Computed values

| Formula | Symmetry | System | lab value | Theory | Remark | Result |
|---|---|---|---|---|---|---|
| hexagonal graphite (C) | - | - | a = 2.456, c = 6.706 Å (graphite), density 2.26 g/cm³ (graphite, 298 K) | rev-vdW-DF2 | - | lattice constant a 2.465 Å; lattice constant c 6.578 Å; density 2.304 g/cm³; mean distance to the nearest neighbour 1.423 Å; mean spacing of the layers 3.289 Å |
| HfSnSi2O8 | Cmm2 | Cl substituting for O (site 4 of 4), 1 in 16 | - | PBE | - | lattice constant a 6.869 Å; lattice constant b 6.337 Å; lattice constant c 6.083 Å; mean distance from the doped site to its 3 nearest neighbours 2.474 Å; change in volume per atom 7.561 % |
| BiZnBa2Sb | No. 46 | - | - | PBE | - | mean distance from Sb to its 2 nearest neighbours 2.817 Å |
| BiSb3Te6 | Cm | P substituting for Te (site 4 of 6), 1 in 18 | undoped BiSb3Te6 (alloy, R-3m): band gap 0.17 eV (FTIR absorption edge) | PBE+D3(BJ) | - | calculated widest gap near the Fermi level 0.202 eV; calculated gap between filled and empty levels 0.000 eV |
| Sb2S3 | No. 166 | I incorporated on the S sublattice (3-fold site), 1 in every 21 substituted | - | PET-OMat-S+D3(BJ) (machine-learned potential) | - | substitution energy -0.06 eV |
| Ag3LiI4 | No. 215 | Pd incorporated on the Li sublattice, 1 in every 4 substituted | - | HSE03 | doubtful | net spin moment of the cell 1 μB |
| rutile VO2 | - | - | - | PBE | - | density of states within about 0.4 eV of the Fermi level 0.503 states/eV per atom; spin polarisation near the Fermi level 85.88 %; largest spin moment on one atom 1.011 μB |
| SiGe | Iba2 | neutral Ge interstitial, 32-atom cell, Si-rich | - | PET-OMAD-S (machine-learned potential) | - | defect formation energy 2.33 eV |
| breithauptite (NiSb) | P63/mmc | - | a = 3.938 Å (breithauptite, NiAs type, X-ray diffraction) | PBE | - | lattice constant a 3.974 Å; lattice constant c 5.164 Å |
| ThCr2Si2-type Rh2BaAs2(101) | - | thickness t = 11.5 Å | - | MACE-MPA-0 (machine-learned potential) | - | surface energy 0.73 J/m² |
| MnP-type PdSi | Pnma | - | - | WC | - | density of states within about 0.2 eV of the Fermi level 0.287 states/eV per atom |
| InAl3P4 | No. 215 | - | - | r2SCAN+rVV10 | doubtful: it includes the strain energy of another functional's geometry | energy of mixing from InP and AlP in the F-43m structure 10.55 meV/atom |
| Mg2SiGeO6 | No. 146 | - | - | r2SCAN+rVV10 | doubtful: it includes the strain energy of another functional's geometry | energy of mixing from MgGeO3 and MgSiO3 in the R-3 structure 6.215 meV/atom |
| SiSn(11-20) | No. 194 | thickness t = 5.7 Å | - | PBEsol | - | mean distance to the nearest neighbour 2.727 Å; distance between the film's outermost nuclei 3.584 Å; shortest distance between two atoms 2.700 Å |
| Na3SbSeS3 | No. 160 | - | - | PBE | - | density 3.061 g/cm³; mean distance to the nearest neighbour 2.603 Å; lattice constant a 10.21 Å; lattice constant c 6.601 Å; mean distance from S to its nearest neighbour 2.364 Å; mean distance from Se to its nearest neighbour 2.525 Å |
| Mg | No. 166 | - | Mg (hcp, P63/mmc): density 1.7 g/cm³ (293 K) | PBE | - | lattice constant a 3.184 Å; lattice constant c 23.50 Å; density 1.761 g/cm³; mean distance to the nearest neighbour 3.184 Å; shortest distance between two atoms 3.184 Å |
| MoVN2 | No. 187 | - | - | optB88-vdW | doubtful: the average over energy may be far from the value at the Fermi level itself, and can even change the other way | density of states within about 0.4 eV of the Fermi level 0.488 states/eV per atom |
| Sb6SSe4Te4 | - | Si incorporated on the Sb sublattice (site 3 of 4) in a sheet, x_Si = 5.56% | - | PBEsol | - | height between the outermost atoms 7.096 Å; mean distance from the doped site to its 6 nearest neighbours 2.679 Å; change in area per atom -0.946 % |
| NiAl3 | Cmmm | - | - | PBEsol | - | density of states within about 0.4 eV of the Fermi level 0.427 states/eV per atom |
| SnO2(0001) | No. 154 | thickness t = 6.4 Å | SnO2 (P42/mnm): electron affinity 4.3 eV | HSE06@PBE | - | electron affinity 6.48 eV |
| CuAu-type BiNa | - | - | - | PBE+D3 | - | volume 27.8 Å³ per atom |
| NiPt3Si4 | No. 6 | Sb incorporated on the Si sublattice (next to 2 Ni, 4 Pt and 2 Si), x_Sb = 25% | - | rSCAN | - | density of states within about 0.4 eV of the Fermi level 0.303 states/eV per atom |
| PbSiC2 | No. 156 | Ga incorporated on the Si sublattice (site 2 of 3), 1 in every 9 substituted | - | SCAN | doubtful: it includes the strain energy of another functional's geometry | substitution energy 0.91 eV |
| Sr2CrO4Cl | Pbcm | - | - | PBEsol+U | - | largest spin moment on one atom 1.002 μB |